Simulation summary

[r2SCAN] LaAuO3 [P2_1/m]: mean electronic dielectric constant ε∞ = 5.077, orientationally averaged refractive index in the long-wavelength limit = 2.253
[PBEsol+DMFT] Cu2SnSiO6 [Pmm2] (remark: not the ground state): largest long-lived d-shell local moment in the paramagnetic state = 0.859 Bohr magnetons, instantaneous d-shell moment (maximum over sites) = 0.941 Bohr magnetons
[MS2] Li2HgSiSe4 [I-4] (remark: doubtful: it includes the strain energy of another functional's geometry): ΔHf = -0.77 eV atom⁻¹
[r²SCAN+D3(BJ)] PtSeTe [P-3m1], -2.25% uniaxial strain along [1-100], other dimensions held: minimum optical phonon frequency ω_min at the Γ point (imaginary modes negative) = 36.97 cm⁻¹
[HSE06] AlSb [P63/mmc] (remark: doubtful: it includes the strain energy of another functional's geometry): ΔHf = -0.02 eV atom⁻¹ [experimental value: AlSb (F-43m): formation enthalpy = -50.2 kJ/mol]
[PBEsol] InGaZnO4 [R3m], under uniaxial strain of +1% in the [0001] direction: minimum optical phonon frequency ω_min at the Γ point (imaginary modes negative) = 86.33 cm⁻¹, Tr(κL)/3 at room temperature = 20.89 W/(m K), κL perpendicular to c at room temperature = 23.30 W/(m K), κL along the c axis at room temperature = 16.06 W/(m K), mean κ_lat of the monoisotopic crystal at room temperature = 21.31 W/(m K)
[r2SCAN] Hg4Se3Te [R3m], +2.4% (11-20) biaxial strain (remark: without LO-TO splitting): highest optical phonon frequency at Γ = 164 cm⁻¹
[PBEsol] ThO2 [Fm-3m], -0.75% uniaxial strain along [111]: minimum optical phonon frequency ω_min at the Γ point (imaginary modes negative) = 282.7 cm⁻¹, Tr(κL)/3 at room temperature = 17.94 W/(m K), κL perpendicular to c at room temperature = 17.78 W/(m K), κL along the c axis at room temperature = 18.26 W/(m K), mean κ_lat of the monoisotopic crystal at room temperature = 17.96 W/(m K) [experimental value: unstrained ThO2 (Fm-3m): thermal conductivity = 10 W/(m K), thermal conductivity = 13 W/(m K) (300 K, sample density 9.1 g/cm3)]
[PBEsol] V4AuAlC2 [P-6m2]: average volume per atom = 11.9 A^3/atom
[PET-OMAD-S (machine-learned potential)] Hg8Se3Te5 [P3m1]: ΔHf = -0.15 eV atom⁻¹
[r2SCAN] HgSb2Te2Cl2 [C2/m] (remark: doubtful): mean electronic dielectric constant ε∞ = 10.05, orientationally averaged refractive index in the long-wavelength limit = 3.170
[r2SCAN] Mg5S4Te [I-4m2]: Debye characteristic temperature from elastic data = 311.9 K
[MACE-MPA-0 (machine-learned potential)] Co2Al2SnSi [Imma]: minimum optical phonon frequency ω_min at the Γ point (imaginary modes negative) = 94.75 cm⁻¹
[GFN1-xTB (tight binding)] SnSi3 [P2/m]: average volume per atom = 24.1 A^3/atom
[PBEsol] ZnO [F-43m]: unit cell dimension a = 4.559 Å, ρ_calc = 5.704 g/cm3, average nearest-neighbor distance = 1.974 Å, average distance from Zn to its 4 nearest neighbors = 1.974 Å [experimental value: a = 4.47 Å (zinc-blende); ZnO (P63mc): density = 5.61 g/cm³ (bulk)]
[PBEsol] LuSbO4 [I41/a], on the lattice of LaSbO4: minimum optical phonon frequency ω_min at the Γ point (imaginary modes negative) = 61.08 cm⁻¹
[LDA] CaGeP2 [I-42d] (remark: doubtful: it includes the strain energy of another functional's geometry): ΔHf = -0.54 eV atom⁻¹
[PBEsol] Ti2VCu [P4_2/mmc]: average volume per atom = 14.0 A^3/atom
[r2SCAN] zincblende BeO, +1.5% (001) biaxial strain: ρ_calc = 2.975 g/cm3, average nearest-neighbor distance = 1.655 Å, shortest bond length from Be to its first coordination sphere = 1.655 Å, longest Be–X distance (X = first-shell neighbor) = 1.655 Å, ε⊥ (normal to the (001) plane) = -1.317 % [experimental value: unstrained BeO (alpha, P63mc): density = 3.03 g/cm³ (300 K)]
[LDA] NaSnAs [P3m1]: minimum optical phonon frequency ω_min at the Γ point (imaginary modes negative) = 103.0 cm⁻¹
[GFN1-xTB (tight binding)] BP [P-6m2], -3% uniaxial deformation along [1-100], cell otherwise fixed (remark: without LO-TO splitting): highest optical phonon frequency at Γ = 1001 cm⁻¹ [experimental value: unstrained BP (zinc blende, F-43m): highest zone-centre phonon = 794 cm⁻¹ (300 K, Raman scattering)]
[LAK] Be2PAt [I-42d] (remark: doubtful: it includes the strain energy of another functional's geometry): ΔHf = -0.30 eV atom⁻¹
[MS2] B2AsP [P-4m2]: average volume per atom = 12.5 A^3/atom
[SCAN+rVV10] orthorhombic tridymite (SiO2) [C2221], -0.8% uniaxial strain along [100]: average volume per atom = 14.2 A^3/atom [experimental value: unstrained SiO2 (C2221): volume = 15.08 Å³/atom (diffraction)]
[HSE06] Gd3Te2Se [P-3m1] (remark: not the ground state): ΔHf = -1.64 eV atom⁻¹
[HISS] TiAg2 [P6/mmm]: theoretical electronic band gap = 0.00 eV
[r2SCAN] MgHgS2 [R-3m], +0.5% biaxial strain in the (0001) plane: ε⊥ (normal to the (0001) plane) = -0.150 %
[r2SCAN] CaNi3ZnAl [P2/m], under uniaxial strain of -1.5% in the [100] direction: unit cell dimension a = 4.883 Å, lattice constant b = 3.972 Å, lattice parameter c = 5.103 Å, ρ_calc = 5.829 g/cm3, average nearest-neighbor distance = 2.521 Å, shortest bond length from Zn to its first coordination sphere = 2.546 Å
[HSE06] NaSnBr3 [Cmc2_1]: theoretical electronic band gap = 3.02 eV
[HSE03] La6Al3GaGe2 [C2]: density of states N(E) averaged over approximately EF ± 0.4 eV = 0.760 states/eV per atom, enthalpy of mixing ΔH_mix from the Amm2 end members La2AlGa and La2AlGe = -3.719 meV per atom
[PBEsol] ZrTiCu2Si4 [P4mm]: C33 = 206.9 GPa, C44 = 120.6 GPa, Voigt-Reuss-Hill Poisson ratio ν_VRH = 0.228, longitudinal wave speed cL in a polycrystal = 7.018 km s⁻¹, aggregate shear-wave velocity VS = 4.166 km s⁻¹, Debye characteristic temperature from elastic data = 566.7 K
[PBEsol] AgCu2AsTe4 [I-42m]: density of states N(E) averaged over approximately EF ± 0.2 eV = 0.309 states/eV per atom